Li5SbO5 [C2/m], -1.5% uniaxial strain along [001] by DFT-PBE => mean electron effective mass 0.53 electron masses
Zn2SSe [P6_3mc] by Stillinger-Weber (force field) => volume 21.4 Å³ per atom
Sn2Ge3Se5 [C2/m], -2% biaxial strain in the (001) plane by rev-vdW-DF2 => energy relative to the unstrained cell 7.008 meV/atom, mean in-plane stress, positive in tension -2.248 GPa
anti-CdI2-type Ti2O [P-3m1], +0.5% biaxial strain in the (0001) plane by DFT (LDA) => calculated band gap 0.00 eV
Hf2BiKO6 [Pmm2], +3% uniaxial strain along [010] by DFT (r2SCAN) => lattice constant a 4.051 Å, lattice constant b 8.525 Å, lattice constant c 4.110 Å, density 8.202 g/cm³, mean distance to the nearest neighbour 2.150 Å, shortest distance from Hf to its first shell of neighbours 1.990 Å
Cu2HfSrSb4 [P4mm] by DFT-PBE => formation energy -0.36 eV per atom
B2 NaCl [Pm-3m] by DFT-PBE => volume 21.5 Å³ per atom [experimental value: NaCl (Fm-3m): volume = 22.42 Å³/atom (295 K, diffraction)]
Al8ZrCa [C2/m] by DFT-PBEsol => density of states within about 0.2 eV of the Fermi level 0.488 states/eV per atom
MoWSe4 [P-6m2], -0.75% biaxial strain in the (0001) plane by HSE06@PBE => calculated smallest direct gap 2.056 eV [experimental value: unstrained MoWSe4 (alloy, P63/mmc): smallest direct gap = 1.56 eV (optical absorption at room temperature)]
HfTaC2 [R-3m] by vdW-DF-cx => volume 11.6 Å³ per atom
Ge2Si2C [R3m], -1% biaxial strain in the (0001) plane by GFN1-xTB (tight binding) => density of states within about 0.2 eV of the Fermi level 0.170 states/eV per atom, energy relative to the unstrained cell 2.118 meV/atom, mean in-plane stress, positive in tension -1.733 GPa
CuPt-ordered GaInSb2 [R3m] by DFT-PBE => volume 33.5 Å³ per atom
Sn2OH2 [C2/m] by HSE06@PBE => calculated smallest direct gap 0.784 eV
LuGaO3 [Imm2] by MACE-MPA-0 (machine-learned potential) (remark: without LO-TO splitting) => highest zone-center phonon frequency 723 cm⁻¹
Ga4InAs5 [R3m] by DFT-PBE => formation energy -0.31 eV per atom
SnCrTe3, free-standing 2D crystal by RPBE => largest spin moment on one atom 2.827 μB
Sc2Ge2Te5 [P-3m1], -1% biaxial strain in the (0001) plane by rVV10 => strain normal to the (0001) plane 0.745 %
TiSSe [P3m1], on the lattice of HfSSe by HSEsol => calculated band gap 0.94 eV
SiC [Pm] by DFT-PBE => density of states within about 0.2 eV of the Fermi level 0.191 states/eV per atom
Mg2GeSiN4 [Pc], at 10 GPa by DFT-PBE => calculated band gap 3.93 eV
Ga2Pt2TaSc [Pmc2_1] by MACE-MPA-0 (machine-learned potential) (remark: without LO-TO splitting) => highest zone-center phonon frequency 255 cm⁻¹
Ta3Zr2C5 [R-3m], -2.4% biaxial strain in the (0001) plane by RPBE => density of states within about 0.2 eV of the Fermi level 0.262 states/eV per atom
WSnO5 [Cm], at 2.5 GPa by DFT (r2SCAN) => longest distance from W to its first shell of neighbours 2.227 Å, change in volume -1.869 %
Zr3HfO8 [I-42m], -1.2% biaxial strain in the (001) plane by PBE0 => calculated smallest direct gap 6.736 eV